* Mg2SnGeN4 (space group Pc): the RPA on formation and cohesion (on r2SCAN's orbitals) RPA atomization energy per atom 4.23 eV atom⁻¹
* D019 WIr3: the RPA on formation and cohesion (on r2SCAN's orbitals) RPA atomization energy per atom 7.90 eV atom⁻¹, RPA-calculated E_form -0.356 eV atom⁻¹
* hexagonal NaCl (space group P6_3/mmc, #194): the RPA on formation and cohesion (on r2SCAN's orbitals) RPA atomization energy per atom 3.17 eV atom⁻¹, RPA-calculated E_form -2.09 eV atom⁻¹; vs experiment: NaCl (Fm-3m): cohesive energy 153 kcal/mol, or 3.32 eV per atom; NaCl (NaCl type, Fm-3m): formation enthalpy -413 kJ/mol (298 K)
* PH4Br (space group P4/nmm): the RPA on formation and cohesion (on r2SCAN's orbitals) RPA atomization energy per atom 2.51 eV atom⁻¹, RPA-calculated E_form -0.21 eV atom⁻¹; vs experiment: formation enthalpy -30.5 kcal/mol (298 K)
* NbCrGe (space group P-62m): the RPA on formation and cohesion (on r2SCAN's orbitals) RPA atomization energy per atom 5.12 eV atom⁻¹, RPA-calculated E_form -0.31 eV atom⁻¹
* rhombohedral Pd6Te (space group R-3m, #166): the RPA on formation and cohesion (on r2SCAN's orbitals) RPA atomization energy per atom 3.54 eV atom⁻¹, RPA-calculated E_form -0.16 eV atom⁻¹
* orthorhombic Ni5Zn3 (space group Cmmm, #65): the RPA on formation and cohesion (on r2SCAN's orbitals) RPA atomization energy per atom 3.26 eV atom⁻¹, RPA-calculated E_form -0.181 eV atom⁻¹
* RaSbO2I (space group Cmcm): the RPA on formation and cohesion (on r2SCAN's orbitals) RPA atomization energy per atom 4.08 eV atom⁻¹, RPA-calculated E_form -2.041 eV atom⁻¹
* hexagonal HfBe5 (space group P6/mmm, #191): the RPA on formation and cohesion (on r2SCAN's orbitals) RPA atomization energy per atom 3.94 eV atom⁻¹, RPA-calculated E_form -0.221 eV atom⁻¹
* orthorhombic Y3CS2 (space group Immm, #71): the RPA on formation and cohesion (on r2SCAN's orbitals) RPA atomization energy per atom 6.05 eV atom⁻¹, RPA-calculated E_form -1.81 eV atom⁻¹
* ZrCd7 (space group Fm-3m): the RPA on formation and cohesion (on r2SCAN's orbitals) RPA atomization energy per atom 1.66 eV atom⁻¹
* Sr2OI2 (space group Ibam): the RPA on formation and cohesion (on r2SCAN's orbitals) RPA atomization energy per atom 4.00 eV atom⁻¹, RPA-calculated E_form -2.42 eV atom⁻¹
* MnFeSi2 (space group P21): the RPA on formation and cohesion (on r2SCAN's orbitals) RPA atomization energy per atom 4.20 eV atom⁻¹
* tetragonal YNiC (space group P4_2/mmc, #131): the RPA on formation and cohesion (on r2SCAN's orbitals) RPA atomization energy per atom 5.68 eV atom⁻¹, RPA-calculated E_form -0.47 eV atom⁻¹
* PtAg2 (space group P-3m1): the RPA on formation and cohesion (on r2SCAN's orbitals) RPA atomization energy per atom 3.70 eV atom⁻¹, RPA-calculated E_form -0.008 eV atom⁻¹
* SrAuAl6 (space group P4/mmm): the RPA on formation and cohesion (on r2SCAN's orbitals) RPA atomization energy per atom 3.36 eV atom⁻¹, RPA-calculated E_form -0.339 eV atom⁻¹
* rhombohedral ordered MgSe0.5S0.5 (space group R3m, #160): the RPA on formation and cohesion (on r2SCAN's orbitals) RPA atomization energy per atom 3.56 eV atom⁻¹, RPA-calculated E_form -1.60 eV atom⁻¹
* monoclinic Zr2TaTe6 (space group C2/m, #12): the RPA on formation and cohesion (on r2SCAN's orbitals) RPA atomization energy per atom 4.46 eV atom⁻¹
* hexagonal Cu3Si (space group P6_3/mmc, #194): the RPA on formation and cohesion (on r2SCAN's orbitals) RPA atomization energy per atom 3.58 eV atom⁻¹, RPA-calculated E_form -0.02 eV atom⁻¹; vs experiment: Cu3Si (phase not stated): formation enthalpy -13.6 kJ/mol
* orthorhombic Mg2Cu (space group Fddd, #70): the RPA on formation and cohesion (on r2SCAN's orbitals) RPA atomization energy per atom 2.10 eV atom⁻¹, RPA-calculated E_form -0.10 eV atom⁻¹; vs experiment: formation enthalpy -29.41 kJ/mol (calorimetry)
* rhombohedral Rh2Pb3 (space group R-3c, #167): the RPA on formation and cohesion (on r2SCAN's orbitals) RPA atomization energy per atom 4.10 eV atom⁻¹, RPA-calculated E_form -0.04 eV atom⁻¹
* tetragonal TiRh (space group P4/mmm, #123): the RPA on formation and cohesion (on r2SCAN's orbitals) RPA atomization energy per atom 5.86 eV atom⁻¹
* delafossite CuGaO2 (space group R-3m, #166): the RPA on formation and cohesion (on r2SCAN's orbitals) RPA atomization energy per atom 4.30 eV atom⁻¹, RPA-calculated E_form -1.57 eV atom⁻¹
* hexagonal Ti2TlC (space group P6_3/mmc, #194): the RPA on formation and cohesion (on r2SCAN's orbitals) RPA atomization energy per atom 5.26 eV atom⁻¹